First-principles data

At the HISS level, orthorhombic RuB$_{2}$ (+1% biaxial strain in the (100) plane, other dimensions held) shows a computed band gap of 0.00 eV. Experimentally, unstrained RuB2 (orthorhombic layered, puckered boron honeycomb, Pmmn) has a band gap of 0 eV (metallic, no gap). According to HSE06+D3(BJ), InGaSe$_{2}$I$_{2}$ [Cm] (+0.75% biaxial strain in the (010) plane) has a frequency of the lowest Γ-point optical mode (negative values denote imaginary frequencies) of 31.58 cm^-1.